Simulation summary

| Formula | Symmetry | Case | Theory | Net magnetic moment [μB per atom] | experiment |
|---|---|---|---|---|---|
| Ca-Co-Cd compound Ca2Co3Cd | No. 166 | 120-degree spin ordering | PBEsol | 0.0 | - |
| Zr2Fe8SiGe3 | Amm2 | spins ferromagnetic | r2SCAN | 1.4 | - |
| potassium sodium manganese hydride KNaMnH6 | No. 119 | - | HSE06+SOC | 0.3 | - |
| sodium barium vanadium fluoride NaBaVF6 | No. 149 | ε_biax = +1% in the (0001) plane, all other strains zero | TASK | 0.2 | - |
| magnesium nickel gallium oxide Mg2NiGaO6 | No. 146 | +1% (0001) biaxial strain | HSE06 | 0.1 | - |
| Co-Fe compound CoFe5 | No. 38 | with the lattice vectors of CoNi5 | r2SCAN | 2.5 | - |
| CrVO4-type PVO4 | No. 63 | ↑↓↑↓ spin order | optPBE-vdW | 0.0 | - |
| LaMn7O12 | Im-3 | at 8 GPa | r2SCAN | 1.4 | LaMn7O12 (C2/m): net moment 0.2 μB/atom (a remanent moment, at a low temperature, by magnetisation measurements, on a polycrystal) |